{"compound": "MnCo3", "space_group": "I4/mmm", "method": "MEAM (force field)", "V/N [Å³ per atom]": 11.2}
{"compound": "Hf₃PtSe₈", "space_group": "C2/m", "method": "rVV10", "V/N [Å³ per atom]": 25.1}
{"compound": "Ga₃Al₂N₃P₂", "space_group": "R3m", "method": "r²SCAN", "V/N [Å³ per atom]": 14.4}
{"compound": "YNiP₂", "space_group": "I4̄m2", "method": "MACE-MPA-0 (machine-learned potential)", "V/N [Å³ per atom]": 16.9}
{"compound": "SrPd₂AsP₃", "space_group": "Imm2", "method": "r²SCAN", "V/N [Å³ per atom]": 20.3}
{"compound": "tetragonal cerium dicarbide", "lab value": "volume 16.21 Å³/atom (diffraction)", "method": "MACE-MPA-0 (machine-learned potential)", "V/N [Å³ per atom]": 14.9}
{"compound": "Mo₂Re₂S₅TeSe₂", "space_group": "Pm", "method": "rVV10", "V/N [Å³ per atom]": 20.1}
{"compound": "Zn₄PS₂Cl", "space_group": "I4/mmm", "method": "PBEsol", "V/N [Å³ per atom]": 16.5}
{"compound": "La₂FeRhSi₄", "space_group": "Pm", "method": "r²SCAN", "V/N [Å³ per atom]": 18.5}
{"compound": "Zr₄CoGa", "space_group": "P4/mcc", "method": "r²SCAN", "V/N [Å³ per atom]": 19.5}
{"compound": "TaOI₂", "space_group": "C2/m", "lab value": "volume 26.61 Å³/atom (293 K, diffraction)", "method": "HSE06+D3", "V/N [Å³ per atom]": 27.5}
{"compound": "Cd₃SbBr₃", "space_group": "Pm3̄m", "method": "LDA", "V/N [Å³ per atom]": 26.5}
{"compound": "Rb₆Na₂Au₄Bi₃Sb", "space_group": "Cm", "method": "PET-OMat-S+D3(BJ) (machine-learned potential)", "V/N [Å³ per atom]": 34.6}
{"compound": "Ba₃PbO₅", "space_group": "P4̄3m", "method": "PBEsol", "V/N [Å³ per atom]": 21.0}
{"compound": "Pb₈SeS₅Te₂", "space_group": "Fmm2", "method": "r²SCAN", "V/N [Å³ per atom]": 29.5}
{"compound": "PoSe", "space_group": "P4/mmm", "method": "MS-B86bl", "V/N [Å³ per atom]": 30.4}
{"compound": "TlCuSe", "space_group": "P4/nmm", "method": "rev-vdW-DF2", "V/N [Å³ per atom]": 22.6}
{"compound": "MgGaAlS₃Te", "space_group": "P1", "method": "SCAN+rVV10", "V/N [Å³ per atom]": 24.3}
{"compound": "CeCoGeH", "space_group": "P4/nmm", "lab value": "volume 15.78 Å³/atom (diffraction)", "method": "PET-OMat-S (machine-learned potential)", "V/N [Å³ per atom]": 14.7}
{"compound": "MoSTe", "space_group": "Pmmn", "method": "MACE-MPA-0+D3(BJ) (machine-learned potential)", "V/N [Å³ per atom]": 21.8}
{"compound": "Mg2PdAu6", "space_group": "C2/m", "method": "PBEsol", "V/N [Å³ per atom]": 16.6}
{"compound": "Ba₂SnSiS₆", "space_group": "C2", "method": "WC", "V/N [Å³ per atom]": 26.0}
{"compound": "Ba₂Ir₂BGe₂", "space_group": "C2/m", "method": "PBEsol", "V/N [Å³ per atom]": 22.6}
{"compound": "InGaSe₂", "space_group": "P4/mmm", "method": "HSE06", "V/N [Å³ per atom]": 23.1}
{"compound": "Zr3Rh2PdAl2In", "space_group": "Amm2", "method": "MS-PBEl", "V/N [Å³ per atom]": 17.9}
{"compound": "TiPd₂Sn", "space_group": "I4/mmm", "method": "r²SCAN", "V/N [Å³ per atom]": 16.5}
{"compound": "CoAsP", "space_group": "P2₁/c", "method": "MACE-MPA-0 (machine-learned potential)", "V/N [Å³ per atom]": 14.4}
{"compound": "Cs₂PbCd₂Se₄", "space_group": "C2/m", "method": "PBEsol", "V/N [Å³ per atom]": 32.0}
{"compound": "CdZn3STe3", "space_group": "Pmm2", "method": "r²SCAN", "V/N [Å³ per atom]": 27.7}
{"compound": "Ti₅In₂Bi", "space_group": "I4/mmm", "method": "PET-OMat-S (machine-learned potential)", "V/N [Å³ per atom]": 19.1}
{"compound": "epsilon-Cu₃Sn", "space_group": "Pmmn", "lab value": "volume 14.05 Å³/atom (diffraction)", "method": "PBEsol", "V/N [Å³ per atom]": 13.9}
{"compound": "Ta4Co3IrGe4", "space_group": "R3m", "method": "MACE-MPA-0 (machine-learned potential)", "V/N [Å³ per atom]": 16.8}